First-principles data

Measurements on unstrained YBi2O4Cl (P4/mmm) find a volume of 16.46 Å³/atom (diffraction). With PET-MAD-S 1.6 (machine-learned potential), we obtain for tetragonal YBi2O4Cl in No. 123 (under uniaxial strain of +0.75% in the [001] direction) a volume of 17 Å³/atom.
Experiment gives NbS (P63/mmc) a volume of 15.42 Å³/atom (diffraction). Calculations on NiAs-type niobium(II) sulfide in No. 194 with r²SCAN yield a volume of 16 Å³/atom.
With EAM (force field), we obtain for tetragonal Fe2Co3Pt7Cu2 in No. 99 a volume of 13 Å³/atom.
Calculations on tetragonal V4TaC5 in No. 139 with LDA yield a volume of 9 Å³/atom.
With PET-OMat-S (machine-learned potential), we obtain for Y4CdAs4S in R3m (+1% uniaxial strain along [0001]) a volume of 33 Å³/atom.
With GGA-PBEsol, we obtain for LaPbP in P-6m2 a volume of 27 Å³/atom.
Calculations on hexagonal TaSTe in No. 187 with PBE+D3(BJ) yield a volume of 21 Å³/atom.
Experiment gives unstrained Ti2O3 (R-3c) a volume of 10.44 Å³/atom (diffraction). Calculations on alpha-titanium sesquioxide ((10-10) plane strained biaxially by +1%) with MACE-MPA-0 (machine-learned potential) yield a volume of 11 Å³/atom.
When SSnO4 (Pnma) is measured, the volume is 13.87 Å³/atom (diffraction). With PET-OMAD-S (machine-learned potential), we obtain for SSnO4 in Cmmm a volume of 11 Å³/atom.
Calculations on orthorhombic ordered In0.5Al0.5N in No. 33 with GGA-PBEsol yield a volume of 13 Å³/atom.
With PBE+U, we obtain for Li3Mn5Ag4O12 in C2/m a volume of 12 Å³/atom.
Calculations on RbYCdN2 in Pm with PET-MAD-S 1.6 (machine-learned potential) yield a volume of 25 Å³/atom.
With PBE+D3(BJ), we obtain for In2PAs in Cm a volume of 27 Å³/atom.
Calculations on trigonal zinc tin nitride in No. 156 with GGA-PBE yield a volume of 14 Å³/atom.
With GGA-PBE, we obtain for tetragonal KSn2Cl5 in No. 140 a volume of 30 Å³/atom.
With PET-OMat-S (machine-learned potential), we obtain for InGaN2 in R3m a volume of 14 Å³/atom.
With r²SCAN, we obtain for monoclinic ordered Ge0.375Si0.625 in No. 8 a volume of 21 Å³/atom.
Experimentally, SrCO3 (Pnma) has a volume of 12.84 Å³/atom (diffraction). With GGA-PBEsol, we obtain for strontianite (strontium carbonate) in No. 62 a volume of 13 Å³/atom.
Calculations on tetragonal In3Sb2As in No. 119 with GGA-PBE yield a volume of 34 Å³/atom.
Calculations on trigonal Sn3SSe2 in No. 164 (1.5 GPa) with GGA-PBEsol yield a volume of 25 Å³/atom.
With PET-OMat-S (machine-learned potential), we obtain for tetragonal In3SbP2 in No. 119 a volume of 30 Å³/atom.
With GGA-PBE, we obtain for PtZn2 in Fm-3m a volume of 18 Å³/atom.
With SevenNet-l3i5 (machine-learned potential), we obtain for rhombohedral lithium bismuthate in No. 167 (5 GPa) a volume of 12 Å³/atom.
Calculations on tetragonal Na2Zn2SiSe in No. 99 ((001) plane strained biaxially by +1.5%) with PET-OMAD-S (machine-learned potential) yield a volume of 21 Å³/atom.
Calculations on monoclinic GaAlO3 in No. 8 ((001) plane strained biaxially by -0.75%) with GGA-PBEsol yield a volume of 10 Å³/atom.
Experimentally, unstrained PtS (P42/mmc) has a volume of 18.36 Å³/atom (diffraction). With optB88-vdW, we obtain for tetragonal platinum monosulfide ((001) plane strained biaxially by +1%) a volume of 19 Å³/atom.
Calculations on monoclinic HgGaS2Cl in No. 10 with GGA-PBE yield a volume of 25 Å³/atom.
With WC, we obtain for cubic SrHfO3 in Pm-3m a volume of 14 Å³/atom.
With r²SCAN, we obtain for tetragonal cesium sodium lanthanum chloride in No. 123 (8 GPa) a volume of 27 Å³/atom.
Experiment gives PbSnO3 (Fd-3m) a volume of 15.39 Å³/atom (diffraction). With CHGNet 0.3.0 (machine-learned potential), we obtain for PbSnO3 in Amm2 a volume of 14 Å³/atom.
With r2SCAN+rVV10, we obtain for monoclinic ordered Sn0.125Ge0.875Se in No. 8 a volume of 24 Å³/atom.
Experiment gives ZnCl2 (P21/c) a volume of 25.10 Å³/atom (diffraction). Calculations on γ-zinc dichloride with revPBE+D3(BJ) yield a volume of 24 Å³/atom.